{"compound": "cubic ScRuRhGa", "space_group": "F4̄3m", "method": "PBEsol+DMFT", "largest lasting moment of a d shell in the paramagnet [μB]": 0.104, "largest instantaneous moment of a d shell [μB]": 1.432, "mass enhancement of the quasiparticles": 1.106}
{"compound": "trigonal InAlPAs", "space_group": "P3m1", "system": "-1.5% [11̄00] uniaxial strain", "method": "r2SCAN", "mean transverse strain [%]": 0.386}
{"compound": "tetragonal Zn₅STe₄", "space_group": "I4̄m2", "method": "PBEsol", "remark": "without LO-TO splitting", "top optical phonon [cm⁻¹]": 264}
{"compound": "tetragonal PdPtNi₂GeSi", "space_group": "P4mm", "method": "r²SCAN+rVV10", "volume [Å³ per atom]": 12.9}
{"compound": "wolframite-type GaTaO₄", "system": "+1% [100] uniaxial strain", "method": "HSE06", "calculated band gap [eV]": 5.18, "experiment": "unstrained GaTaO4 (P2/c): band gap 4.61 eV (powder, diffuse reflectance)"}
{"compound": "monoclinic GaNbO₄", "space_group": "P2/c", "method": "PET-MAD-S 1.6 (machine-learned potential)", "volume [Å³ per atom]": 10.6, "experiment": "GaNbO4 (C2): volume 12.59 Å³/atom (diffraction)"}
{"compound": "trigonal MgZn₂SeTe₂", "space_group": "P3m1", "system": "+3.6% [0001] uniaxial strain", "method": "HSE06", "calculated smallest direct gap [eV]": 1.385}
{"compound": "B6Sb5P", "space_group": "P31m", "method": "PBEsol", "mean electron mass [electron masses]": 0.30}